Computed values

Task: estimate the DFT-HSE06 result for Sr₃Ca₆Sn₂GeS₁₂ (Pmm2, orthorhombic).
Answer: calculated energy gap 1.10 eV

Task: estimate the DFT-HSE06 result for NaGeBO₃ (P6₃, hexagonal).
Answer: calculated energy gap 4.84 eV

Task: estimate the DFT-r2SCAN result for strontium pyroniobate (Ima2, orthorhombic).
Answer: calculated energy gap 3.14 eV
Experiment gives Sr2Nb2O7 (phase not stated) a band gap of 3.9 eV (indirect, with tail to 3.4 eV, photoelectrolysis quantum efficiency).

Task: estimate the DFT-HSE06 result for HgZnTe₂ (I4̄2d, tetragonal).
Answer: calculated energy gap 0.97 eV

Task: estimate the DFT-r2SCAN result for Sc2Tc3Ru (P63/mmc).
Answer: calculated energy gap 0.00 eV

Task: estimate the r2SCAN+rVV10 result for Tb₃HfS₆ (P2₁/m, monoclinic) (remark: 4f levels left out).
Answer: calculated energy gap 0.00 eV

Q: What does DFT-HSE06 give for magnesite (MgCO3) (R-3c)?
A: The calculated energy gap is 7.18 eV.

Q: What does r2SCAN+rVV10 give for chalcopyrite ZnSiAs2 (I-42d)?
A: The calculated energy gap is 1.35 eV.
Experiment gives ZnSiAs2 (I-42d) a band gap of 1.7 eV.

Task: estimate the rev-vdW-DF2 result for dihafnium selenide (P3̄m1, trigonal).
Answer: calculated energy gap 0.00 eV

Task: estimate the DFT-HSE06 result for CaV₄O₁₁ (C2/m, monoclinic).
Answer: calculated energy gap 3.71 eV

Task: estimate the DFT-r2SCAN result for BiCuS (P1, triclinic).
Answer: calculated energy gap 0.00 eV

Q: What does HSEsol give for Be3AlAsTe3 (Pmn21)?
A: The calculated energy gap is 2.41 eV.

Task: estimate the DFT-HSE06 result for IrAlSi₆ (R3̄m, rhombohedral).
Answer: calculated energy gap 0.00 eV

Task: estimate the DFT-HSE06 result for GaAl₃N₄ (R3m, rhombohedral).
Answer: calculated energy gap 4.17 eV
In experiments on Al0.75Ga0.25N (alloy, wurtzite, P63mc), the band gap is 5.25 eV (film, 300 K, deep-UV photoluminescence).

Task: estimate the DFT-HSE06 result for Rb8Ge4Sb4O3S13I4 (P1).
Answer: calculated energy gap 1.04 eV

Task: estimate the DFT-HSE06 result for CdSbAs (Pna2₁, orthorhombic).
Answer: calculated energy gap 1.09 eV

Task: estimate the DFT-r2SCAN result for KHg₂ (P6/mmm, hexagonal).
Answer: calculated energy gap 0.00 eV
Measurements on KHg2 (Imma) find a band gap of 0 eV (a metal, no gap).

Q: What does DFT-HSE06 give for zinc gallium telluride (I4̄2m, tetragonal)?
A: The calculated energy gap is 1.30 eV.
In the lab, ZnGa2Te4 (defect chalcopyrite, I-4) shows a band gap of 1.35 eV (298 K, structure uncertain).

Q: What does DFT-HSE06 give for CaTaSbO6 (P2/c)?
A: The calculated energy gap is 5.45 eV.

Q: What does DFT-PBEsol give for Hf₂IrAl₃ (P6₃/mmc, hexagonal)?
A: The calculated energy gap is 0.00 eV.

Task: estimate the DFT-r2SCAN result for NbMoN₂ (P6̄m2, hexagonal).
Answer: calculated energy gap 0.00 eV

Q: What does HSE06+D3 give for W₂TeSe₃ (P6̄m2, hexagonal)?
A: The calculated energy gap is 1.51 eV.

Q: What does DFT-HSE06 give for La₂TiNbO₃N₃ (P2₁, monoclinic)?
A: The calculated energy gap is 2.22 eV.

Task: estimate the r2SCAN+rVV10 result for KBaCu₂Sb₂ (P4mm, tetragonal).
Answer: calculated energy gap 0.00 eV